In the lab, Ni2Mo3O8 (P63mc) shows an ordered moment of 1.1 μB (hexagonal, polar honeycomb M2Mo3O8 type, single crystal, for Ni, 2 K, single-crystal neutron diffraction). vdW-DF3-opt2 gives Ni$_2$Mo$_3$O$_8$ [No. 186] a spin magnetic moment of Ni of 1.39 μB.
B3LYP predicts that Nd3Ni13B2 [P6/mmm] (remark: 4f moments left out) has a spin magnetic moment of Ni of 0.71 μB.
Experimentally, NiTa2O6 (P42/mnm) has an ordered moment of 1.93 μB (tri-rutile, for Ni, 2 K, neutron powder diffraction). LAK gives trirutile NiTa$_2$O$_6$ a spin magnetic moment of Ni of 1.71 μB.
revPBE+D3 gives pyrite-type NiSe2 [Pa-3] (remark: D3 may have made this false) a spin magnetic moment of Ni of 0.00 μB.
Experiment gives NiCl2 (R-3m) an ordered moment of 2.11 μB (for Ni). r2SCAN+D3 gives CdCl2-type NiCl$_2$ [No. 166] a spin magnetic moment of Ni of 1.59 μB.
PBE+U predicts that Ni3S4 [Fd-3m] has a spin magnetic moment of Ni of 1.18 μB.
Experiment gives NiWO4 (P2/c) an ordered moment of 2.25 μB (single crystal, for Ni, single-crystal neutron diffraction). r2SCAN with its own U and V predicts that wolframite NiWO$_4$ (on the r2SCAN+U structure) has a spin magnetic moment of Ni of 1.77 μB.
When Ni2SiO4 (Pnma) is measured, the ordered moment is 2.03 μB (for Ni, 2 K, neutron powder diffraction). DFT-PBEsol predicts that gamma-Ni$_2$SiO$_4$ has a spin magnetic moment of Ni of 1.53 μB.
HSEsol gives Ni3P [I-4] a spin magnetic moment of Ni of 0.77 μB.
When NiS2 (Pa-3) is measured, the ordered moment is 1.205 μB (for Ni, 1.5 K, time-of-flight neutron powder diffraction). revTPSS predicts that pyrite-type NiS$_2$ has a spin magnetic moment of Ni of 0.96 μB.
optB86b-vdW gives hexagonal Ni$_2$P a spin magnetic moment of Ni of 0.00 μB.
LAK predicts that LaNi$_{12}$B$_6$ [No. 36] has a spin magnetic moment of Ni of 0.00 μB.